Computed values

Compound & Symmetry & Case & Method & Remark & Work function [eV] & experiment \\
\hline
Al$_{3}$Ir & C2/m, monoclinic & (010) facet, 7.3 Å film & LDA & - & 4.33 & - \\
rutile-type CrO$_{2}$ & - & (100) facet, 6.6 Å film & PBEsol & - & 6.02 & - \\
TiNbSi4 & Amm2 & (010) surface, 5.3 Å film & PBE & - & 4.71 & - \\
AlSc$_{2}$ & - & slab model of the (10$\bar{1}$0) surface, about 13 Å thick & PBE & - & 3.78 & - \\
Ge$_{3}$Pb$_{2}$Sn & I$\bar{4}$m2, tetragonal & (100) facet, 9.0 Å film & LDA & - & 4.41 & - \\
CTiW & P3m1, trigonal & (11$\bar{2}$0) facet, 7.5 Å film & LDA & - & 3.95 & - \\
AgAl$_{4}$ & C2/m, monoclinic & (100) facet, 12.3 Å film & LDA & - & 4.28 & - \\
Co$_{5}$Pt & P2/m, monoclinic & (001) facet, 6.1 Å film & PBEsol & - & 5.21 & - \\
Mn3Fe4 & R-3m & (0001) surface, 5.6 Å film & optB86b-vdW & doubtful & 4.24 & - \\
C & R-3m & sheet, 2 layers & r2SCAN+rVV10 & - & 4.28 & C (graphene monolayer, P63/mmc): work function = 4.4 eV (monolayer, UPS) \\
GeS$_{9}$Si$_{2}$Zn$_{3}$ & - & two-dimensional crystal & PBEsol & doubtful & 6.60 & - \\
STe$_{3}$TiW & - & two-dimensional crystal & r²SCAN & doubtful & 4.98 & - \\
NbMoSe4 & Cm & sheet, 2 layers & r2SCAN+rVV10 & - & 5.73 & - \\
half-Heusler CoSbZr & - & (110) facet, 6.5 Å film & r²SCAN & - & 3.97 & - \\
S$_{4}$TaW & Cm, monoclinic & two-dimensional crystal, 2 layers & optB88-vdW & - & 6.10 & - \\
ReW$_{4}$ & C2/m, monoclinic & (100) facet, 6.5 Å film & PBE & - & 4.48 & - \\